First-principles data

1. rock-salt LaN [Fm-3m]: DFT (PBEsol) volume 18.1 Å³/atom; vs measured: volume = 18.62 Å³/atom (diffraction)
2. CdSnSSe [P4/mmm]: SCAN density of states within about 0.2 eV of the Fermi level 0.157 states/eV per atom, mean Fermi velocity 7.407 10⁵ m/s
3. Cd2Zn6S6TeSe [Pm], +3% biaxial strain in the (100) plane: DFT (PBEsol) longest distance from Te to its first shell of neighbours 2.631 Å, strain normal to the (100) plane -2.479 %
4. Ni8GeSi3 [Pm]: PW91 density of states within about 0.4 eV of the Fermi level 0.427 states/eV per atom
5. Hf2ZrTiO8 [P-42m], (001)-plane biaxial strain: -4.5%: DFT (PBE) calculated band gap 3.26 eV
6. L12 Pd3Pt: DFT (PBE) density of states within about 0.2 eV of the Fermi level 1.993 states/eV per atom, mean Fermi velocity 2.636 10⁵ m/s, shear modulus (Hill average) 51.69 GPa, Young's modulus (Hill average) 142.1 GPa, elastic constant C11 231.8 GPa, elastic constant C12 168.3 GPa
7. MoRuN [I-4m2]: r2SCAN+rVV10 density of states within about 0.2 eV of the Fermi level 0.785 states/eV per atom
8. Ir5Sn7 [I4mm], uniaxial strain ε = +3% along [001]: DFT (PBE) lattice constant a 8.604 Å, lattice constant c 6.753 Å, density 11.90 g/cm³, mean distance to the nearest neighbour 2.679 Å, shortest distance from Sn to its first shell of neighbours 2.625 Å, longest distance from Sn to its first shell of neighbours 3.376 Å
9. CoAgAl2 [P3m1]: DFT (PBEsol) density of states within about 0.4 eV of the Fermi level 0.598 states/eV per atom, spin polarisation near the Fermi level -35.86 %, largest spin moment on one atom 1.798 μB
10. HgZnSiSe2S2 [P-4]: MACE-MPA-0 (machine-learned potential) volume 24.6 Å³/atom
11. CuIn2Al3O8 [Cm]: SevenNet-l3i5 (machine-learned potential) lowest optical phonon at the zone centre (negative if imaginary) 55.50 cm⁻¹
12. ZrMoC2 [P4/mmm], -1.5% biaxial strain in the (001) plane: MS2 density of states within about 0.2 eV of the Fermi level 0.408 states/eV per atom, mean Fermi velocity 6.421 10⁵ m/s
13. TiRuIrAl [P4mm], uniaxial strain ε = +3% along [001]: DFT (PBEsol) mean transverse strain -0.730 %
14. perovskite MgGeO3 [Pnma]: SevenNet-l3i5 (machine-learned potential) lowest optical phonon at the zone centre (negative if imaginary) -60.94 cm⁻¹
15. O3-NaRhO2 [R-3m]: DFT (PBEsol) mean electron mass 0.84 m_e
16. Al2O3 [R-3]: SevenNet-0 (machine-learned potential) shear modulus (Hill average) 119.0 GPa, Young's modulus (Hill average) 294.4 GPa, elastic constant C11 424.7 GPa, elastic constant C12 133.6 GPa, elastic constant C13 69.80 GPa, elastic constant C33 318.5 GPa; vs measured: Al2O3 (phase not stated): shear modulus = 159 GPa (ceramic, 99.9 wt% alumina), Young's modulus = 380 GPa (whisker)